Task: estimate the PBEsol result for spinel Y₂CdSe₄.
Answer: mass per unit volume 5.132 g cm⁻³, mean nearest-neighbor separation 2.698 Å, a 11.62 Å and avg. NN distance at the Y site (6 neighbors) 2.832 Å
Experimentally, it has a = 11.65 Å (spinel).

Task: estimate the PBE result for Na2 Nb1 S6 Ta1 (Fm3̄m, no. 225).
Answer: mass per unit volume 3.764 g cm⁻³, mean nearest-neighbor separation 2.615 Å, a 9.668 Å and avg. NN distance at the Na site (12 neighbors) 3.418 Å

Q: What does rev-vdW-DF2 give for Nb1 Re1 Te4 (P6̄m2, no. 187)?
A: The mass per unit volume is 8.441 g cm⁻³, the mean nearest-neighbor separation is 2.754 Å, the a is 3.652 Å, the cell parameter along the c axis is 13.45 Å and the avg. NN distance at the Te site (3 neighbors) is 2.754 Å.

Task: estimate the r2SCAN result for Al1 In1 P6 Sc2 Y2 (P2/m, no. 10).
Answer: mass per unit volume 4.067 g cm⁻³, mean nearest-neighbor separation 2.698 Å, a 6.688 Å, unit-cell edge length b 3.867 Å, cell parameter along the c axis 9.400 Å and conventional-cell β 90.06 °

Q: What does PBEsol give for AlB2-type YSi₂?
A: The mass per unit volume is 4.318 g cm⁻³, the a is 4.076 Å and the cell parameter along the c axis is 3.878 Å.
Experiment gives it a density of 4.265 g/cm³ (hexagonal, X-ray) and a = 3.83, c = 4.14 Å (diffraction).

Task: estimate the rev-vdW-DF2 result for CdI2-type NiTe₂.
Answer: mass per unit volume 7.681 g cm⁻³, mean nearest-neighbor separation 2.592 Å, a 3.865 Å, cell parameter along the c axis 5.245 Å and avg. NN distance at the Ni site (6 neighbors) 2.592 Å
In experiments on it, the density is 7.575 g/cm³ (melonite, X-ray density) and a = 3.89, c = 5.286 Å (CdI2 type, second preparation, X-ray powder diffraction).

Task: estimate the PBEsol result for Mn2PtNi (Pmmm).
Answer: mass per unit volume 11.37 g cm⁻³, mean nearest-neighbor separation 2.569 Å, a 2.854 Å, unit-cell edge length b 3.243 Å, cell parameter along the c axis 5.736 Å and avg. NN distance at the Mn site (12 neighbors) 2.683 Å

Q: What does PBEsol give for Ti₃C₂ MXene (P6₃/mmc, no. 194)?
A: The mass per unit volume is 4.633 g cm⁻³, the mean nearest-neighbor separation is 2.078 Å, the a is 3.044 Å, the cell parameter along the c axis is 14.98 Å and the average distance from the Ti site to the atoms in its nearest-neighbour shell is 2.115 Å.

Q: What does PBE give for Cs2Ag2Br5I (Fmm2)?
A: The mass per unit volume is 4.553 g cm⁻³, the a is 11.52 Å, the unit-cell edge length b is 11.54 Å and the cell parameter along the c axis is 11.06 Å.

Q: What does PBE give for Al3 Pt2 Ti1 (P3̄m1, no. 164)?
A: The mass per unit volume is 9.101 g cm⁻³, the mean nearest-neighbor separation is 2.683 Å, the a is 2.924 Å, the cell parameter along the c axis is 12.79 Å and the avg. NN distance at the Pt site (12 neighbors) is 2.788 Å.

Q: What does PBE give for Al2 Hf1 Mg1 O6 (Pmma, no. 51) (ordering with Pmma symmetry, 67% of pairs unlike)?
A: The mass per unit volume is 6.036 g cm⁻³, the mean nearest-neighbor separation is 1.926 Å, the a is 7.497 Å, the unit-cell edge length b is 5.174 Å and the cell parameter along the c axis is 5.004 Å.

Task: estimate the r2SCAN result for Ba2 Nb1 O6 Sb1 (Amm2, no. 38).
Answer: mass per unit volume 6.435 g cm⁻³, mean nearest-neighbor separation 2.159 Å, a 8.389 Å, unit-cell edge length b 5.993 Å, cell parameter along the c axis 6.008 Å and avg. NN distance at the Sb site (6 neighbors) 2.174 Å

Task: estimate the PBE result for Ag4 Cd1 Sb2 (R3̄m, no. 166).
Answer: mass per unit volume 8.395 g cm⁻³, mean nearest-neighbor separation 2.930 Å, a 4.719 Å, cell parameter along the c axis 24.23 Å and avg. NN distance at the Cd site (14 neighbors) 3.472 Å

Q: What does PBEsol give for Cs2AgSbCl6 double perovskite (Fm-3m)?
A: The mass per unit volume is 3.988 g cm⁻³, the mean nearest-neighbor separation is 2.859 Å, the a is 10.57 Å and the avg. NN distance at the Sb site (6 neighbors) is 2.639 Å.
When Cs2AgSbCl6 (Fm-3m) is measured, a = 10.664 Å (213 K, diffraction).

Q: What does PBEsol give for In4Ga2P3Sb3 (P3m1)?
A: The mass per unit volume is 5.222 g cm⁻³, the mean nearest-neighbor separation is 2.571 Å, the a is 4.278 Å, the cell parameter along the c axis is 21.20 Å and the avg. NN distance at the P site (4 neighbors) is 2.540 Å.

Q: What does PBE give for Ba2 O6 Ti1 Zr1 (Fm3̄m, no. 225) (biaxially strained by +3% in the (001) plane)?
A: The mass per unit volume is 5.802 g cm⁻³, the mean nearest-neighbor separation is 2.212 Å, the shortest O–X distance (X in the first shell) is 1.954 Å, the longest O bond length in the first coordination shell is 2.170 Å and the ε⊥ (normal to the (001) plane) is -1.732 %.

Task: estimate the PBEsol result for B1 LaN (biaxially strained by +3% in the (001) plane).
Answer: mass per unit volume 6.751 g cm⁻³, mean nearest-neighbor separation 2.571 Å, shortest La–X distance (X in the first shell) 2.571 Å, longest La bond length in the first coordination shell 2.704 Å and ε⊥ (normal to the (001) plane) -2.062 %
Experimentally, unstrained LaN (Fm-3m) has a density of 6.73 g/cm³.

Task: estimate the PBEsol result for Nb2Mo (P-3m1).
Answer: mass per unit volume 9.383 g cm⁻³, mean nearest-neighbor separation 2.763 Å, a 4.510 Å, cell parameter along the c axis 2.831 Å and avg. NN distance at the Nb site (8 neighbors) 2.787 Å

Task: estimate the PBEsol result for Li6CS (P-6m2) (+1.5% biaxial strain in the (0001) plane).
Answer: mass per unit volume 1.413 g cm⁻³ and ε⊥ (normal to the (0001) plane) -0.158 %

Task: estimate the PBE+D3(BJ) result for Al4Te2SeS (P3m1).
Answer: mass per unit volume 3.701 g cm⁻³, mean nearest-neighbor separation 2.519 Å, a 3.856 Å, cell parameter along the c axis 16.53 Å and avg. NN distance at the Al site (4 neighbors) 2.541 Å

Q: What does PBEsol give for ordered Al₀.₅In₀.₅N (C2/m, no. 12)?
A: The mass per unit volume is 6.628 g cm⁻³, the mean nearest-neighbor separation is 2.109 Å, the a is 16.11 Å, the unit-cell edge length b is 3.092 Å, the cell parameter along the c axis is 5.439 Å and the conventional-cell β is 109.6 °.

Q: What does PBE give for Fe2 Ni1 (Fd3̄m, no. 227)?
A: The mass per unit volume is 8.054 g cm⁻³, the a is 6.550 Å and the closest interatomic contact involving nickel is 2.716 Å.

Q: What does PBE give for L12 ZrIr₃ (biaxially strained by +0.5% in the (001) plane)?
A: The mass per unit volume is 17.54 g cm⁻³, the mean nearest-neighbor separation is 2.813 Å, the shortest Ir–X distance (X in the first shell) is 2.813 Å, the longest Ir bond length in the first coordination shell is 2.827 Å and the ε⊥ (normal to the (001) plane) is -0.509 %.

Task: estimate the PBE result for Co1 Mn1 S4 V1 (Imma, no. 74).
Answer: mass per unit volume 4.067 g cm⁻³, mean nearest-neighbor separation 2.310 Å, a 6.952 Å, unit-cell edge length b 7.014 Å, cell parameter along the c axis 9.817 Å and avg. NN distance at the V site (4 neighbors) 2.284 Å